Simulation summary

ordered Ba0.5Ca0.5Mg2As2 [P2/m], -2.4% (001) biaxial strain
functional: DFT (PBE)
calculated smallest direct gap: 1.174 eV

B1 MgO, +2% (001) biaxial strain
functional: rigid-ion Morse (force field)
volume: 9.8 Å³/atom
experiment: unstrained MgO (Fm-3m): volume = 9.31 Å³/atom (296 K, diffraction)

AlGaInSb3 [P3m1], -3.6% (0001) biaxial strain
functional: DFT (PBEsol)
energy relative to the unstrained cell: 29.11 meV/atom
mean in-plane stress, positive in tension: -4.262 GPa

VMo2TiTe8 [Pm], -3.6% (001) biaxial strain
functional: PBEsol+SOC
density of states within about 0.4 eV of the Fermi level: 0.528 states/eV per atom

LuNi5 [P6/mmm], +2.25% shear strain between [0001] and [11-20]
functional: DFT (PBE)
mean distance to the nearest neighbour: 2.469 Å
shortest distance from Ni to its first shell of neighbours: 2.400 Å
longest distance from Ni to its first shell of neighbours: 2.445 Å

In3NPAs [P3m1]
functional: DFT (PBE)
volume: 24.0 Å³/atom

TiVO4 [Pmc21]
functional: r2SCAN meta-GGA
density of states within about 0.4 eV of the Fermi level: 0.125 states/eV per atom
spin polarisation near the Fermi level: 98.22 %
largest spin moment on one atom: 1.056 μB

SrHg2As2 [P-3m1]
functional: PET-OMAD-S (machine-learned potential)
shear modulus (Hill average): 18.26 GPa
Young's modulus (Hill average): 48.76 GPa
elastic constant C11: 94.96 GPa
elastic constant C12: 35.81 GPa
elastic constant C13: 31.34 GPa
elastic constant C33: 65.52 GPa

CoZnO2 [P3m1], spins alternating (0001) planes
functional: DFT (PBEsol)
density: 5.624 g/cm³
mean distance to the nearest neighbour: 1.952 Å

ordered Hf0.5Zr0.5Si [P21/m], (001) plane strained biaxially by +1%, remaining dimensions unchanged
functional: DFT (PBE)
mean distance to the nearest neighbour: 2.622 Å
shortest distance from Zr to its first shell of neighbours: 2.742 Å
longest distance from Zr to its first shell of neighbours: 2.924 Å

BaSrHf2O6 [Cmmm], +1.5% uniaxial strain along [100], other dimensions held
functional: DFT (PBE)
calculated smallest direct gap: 3.820 eV

PbRbI2Br [P4/mmm], at 3 GPa
functional: SCAN
volume: 41.6 Å³/atom

wurtzite BP
functional: r2SCAN meta-GGA
density: 2.981 g/cm³
mean distance to the nearest neighbour: 1.957 Å
lattice constant a: 3.188 Å
lattice constant c: 5.290 Å
mean distance from the B site to its 4 nearest neighbours: 1.963 Å
experiment: BP (cubic, F-43m): density = 2.97 g/cm³ (theoretical density)

RuBC [P-6m2]
functional: MACE-MPA-0 (machine-learned potential)
remark: doubtful: it relaxed to a cell whose proportions differ from the given one's by over 8%; without LO-TO splitting
highest zone-center phonon frequency: 678 cm-1

ordered Si0.5Ge0.5O2 [P21/c], +2.25% (001) biaxial strain
functional: r2SCAN meta-GGA
longest distance from O to its first shell of neighbours: 1.933 Å
strain normal to the (001) plane: -1.158 %

C15 TaV2 [Fd-3m]
functional: DFT (PBE)
lattice constant a: 7.129 Å
density: 10.37 g/cm³
mean distance to the nearest neighbour: 2.665 Å
experiment: a = 7.16 Å (MgCu2 type, neutron diffraction)

RhCo2Ni [P3m1]
functional: PET-OMat-S (machine-learned potential)
lowest optical phonon at the zone centre (negative if imaginary): 105.2 cm⁻¹

AlNbTiC [P-6m2]
functional: DFT (PBEsol)
volume: 13.9 Å³/atom

Ti2Na2Sb2O [I4/mmm], +3.6% (110) biaxial strain
functional: DFT-LDA
density of states within about 0.2 eV of the Fermi level: 0.525 states/eV per atom
largest spin moment on one atom: 0.000 μB

TaCs3O8 [I-42m]
functional: r2SCAN meta-GGA
density: 5.117 g/cm³
mean distance to the nearest neighbour: 1.918 Å
lattice constant a: 7.442 Å
lattice constant c: 8.291 Å
mean distance from the Cs site to its first shell of neighbours: 3.221 Å
experiment: a = 7.38, c = 8.36 Å (K3CrO8 type)

ordered ScGa0.5Al0.5O3 [Cm], at 5 GPa
functional: DFT (PBE)
calculated smallest direct gap: 4.031 eV

HfTiSi2O8 [Pmmm], -1.5% biaxial strain in the (010) plane
functional: r2SCAN meta-GGA
longest distance from Ti to its first shell of neighbours: 2.027 Å
strain normal to the (010) plane: 0.534 %

MnK6Te4 [P63mc], alternating spin-up and spin-down (0001) planes
functional: SCAN
net magnetic moment: 0.00 μB/atom

CoCuPt [P63/mmc]
functional: DFT (PBE)
density of states within about 0.2 eV of the Fermi level: 1.291 states/eV per atom
spin polarisation near the Fermi level: -73.56 %
largest spin moment on one atom: 1.925 μB